When ZrBa$_4$N$_4$ [P-1] is calculated with r²SCAN, the r2SCAN gap without the coupling is 1.30 eV. When C$_{16}$H$_{16}$N$_2$S$_2$ [P-1] is calculated with r²SCAN, the r2SCAN gap without the coupling is 2.83 eV. When Cs$_6$HF$_5$ [C2/m] is calculated with r²SCAN, the r2SCAN gap without the coupling is 3.82 eV. When ZnBeSi$_2$As$_4$ [I-4] is calculated with r²SCAN, the r2SCAN gap without the coupling is 1.42 eV. We ran r²SCAN on C$_7$H$_7$NO$_5$S [P-1] and found that its r2SCAN gap without the coupling is 2.93 eV. We ran r²SCAN on PbSrSe$_2$ [P4/mmm] and found that its r2SCAN gap without the coupling is 1.13 eV. Experimentally, Sr2YTaO6 (P21/c) has an optical gap of 4.7 eV (at room temperature, from the onset of optical absorption). We ran r²SCAN on Sr2YTaO6 [I4/m] and found that its r2SCAN gap without the coupling is 4.44 eV. When ZnBa$_2$H$_6$ [Fm-3m] is calculated with r²SCAN, the r2SCAN gap without the coupling is 2.18 eV. When BiLa$_3$O$_4$Cl$_4$ [Amm2] is calculated with r²SCAN, the r2SCAN gap without the coupling is 4.34 eV. We ran r²SCAN on Bi$_2$Rb$_3$CsO$_5$ [Cm] and found that its r2SCAN gap without the coupling is 3.28 eV. When WTeSe [P-3m1] is calculated with r²SCAN, the r2SCAN gap without the coupling is 0.57 eV. We ran r²SCAN on AlPt$_3$RbO$_8$ [Cm] and found that its r2SCAN gap without the coupling is 1.54 eV. We ran r²SCAN on Fr$_2$NH$_5$ [Cm] and found that its r2SCAN gap without the coupling is 3.03 eV. We ran r²SCAN on PtNiTi$_2$Ge$_2$ [Pm] and found that its r2SCAN gap without the coupling is 0.58 eV. We ran r²SCAN on Tl2In2TeSe3 [Fmm2] and found that its r2SCAN gap without the coupling is 0.88 eV. We ran r²SCAN on Pb$_4$AtBr$_7$ [P3m1] and found that its r2SCAN gap without the coupling is 2.33 eV. When LuLi$_3$P$_2$ [P-3m1] is calculated with r²SCAN, the r2SCAN gap without the coupling is 0.52 eV. When AgLiSb$_2$Se$_4$ [P2/m] is calculated with r²SCAN, the r2SCAN gap without the coupling is 0.13 eV. We ran r²SCAN on C$_{11}$H$_{10}$O$_2$ [P-1] and found that its r2SCAN gap without the coupling is 2.93 eV. We ran r²SCAN on Y$_3$NTe$_3$ [P2$_1$/c] and found that its r2SCAN gap without the coupling is 1.46 eV. When PaYS$_4$ [C2/m] is calculated with r²SCAN, the r2SCAN gap without the coupling is 1.62 eV. In the lab, LaGaO3 (orthorhombic perovskite, Pnma) shows a band gap of 4.4 eV. When rhombohedral lanthanum gallium oxide [R-3c] is calculated with r²SCAN, the r2SCAN gap without the coupling is 4.44 eV. When Cs₂K₂ZnBi₂ [R3̄m, no. 166] is calculated with r²SCAN, the r2SCAN gap without the coupling is 0.99 eV. We ran r²SCAN on CaGeO3 [C2/c] and found that its r2SCAN gap without the coupling is 3.83 eV. When C8H24Cl4N2Pb [Cmc21] is calculated with r²SCAN, the r2SCAN gap without the coupling is 3.60 eV. We ran r²SCAN on ZrCaCl$_6$ [C2/m] and found that its r2SCAN gap without the coupling is 3.70 eV. When SnInScF$_6$ [P3m1] is calculated with r²SCAN, the r2SCAN gap without the coupling is 3.49 eV. We ran r²SCAN on H$_6$O$_2$HfF$_6$ [P-3m1] and found that its r2SCAN gap without the coupling is 8.11 eV. When Cs3Sn2I2Br5 [I4/mmm] is calculated with r²SCAN, the r2SCAN gap without the coupling is 1.07 eV. When ordered Mg$_{0.75}$Cd$_{0.25}$Br$_2$ [R-3m] is calculated with r²SCAN, the r2SCAN gap without the coupling is 3.85 eV. We ran r²SCAN on TaCu$_2$RbSe$_4$ [Ama2] and found that its r2SCAN gap without the coupling is 1.93 eV. When Mg$_7$Ba$_2$H$_{18}$ [P-1] is calculated with r²SCAN, the r2SCAN gap without the coupling is 4.38 eV.